Simulation summary

LDA (VWN) gives CoPtPdMn (space group Pmmm) (remark: not the ground state) a net magnetic moment μ of 1.44 μ_B/atom.
PBE predicts that Fe3CdSn (space group R3m, no. 160) (under biaxial strain of +0.75% in the (0001) plane) has a net magnetic moment μ of 1.30 μ_B/atom.
PBE predicts that L12 Ni3Pt (space group Pm-3m) (+0.75% biaxial strain in the (001) plane) has a net magnetic moment μ of 0.62 μ_B/atom. Measurements on unstrained Ni3Pt (Cu3Au type (L1_2), ordered, Pm-3m) find a saturation moment per atom of 0.38 μB (annealed, ordered; extrapolated to 0 K).
PBE predicts that Ni2Cu2N (space group P4/mmm, no. 123) (uniaxial strain ∥ [110]: +1.6%, transverse dimensions constant) has a net magnetic moment μ of 0.08 μ_B/atom.
r²SCAN gives Cu2Cr3O7 (space group P21/m, no. 11) a net magnetic moment μ of 0.50 μ_B/atom.
PBE predicts that CuIn2Al3O8 (space group Cm, no. 8) (under biaxial strain of +1.6% in the (001) plane) has a net magnetic moment μ of 0.01 μ_B/atom.
PBE predicts that calcite-type VBO3 (space group R-3c, no. 167) (under biaxial strain of -0.5% in the (0001) plane) has a net magnetic moment μ of 0.40 μ_B/atom. Measurements on unstrained VBO3 (R-3c) find a saturation moment per atom of 0.362 μB (single crystal, static magnetisation).
r²SCAN gives La2MnO4 (space group P42/ncm) a net magnetic moment μ of 0.00 μ_B/atom.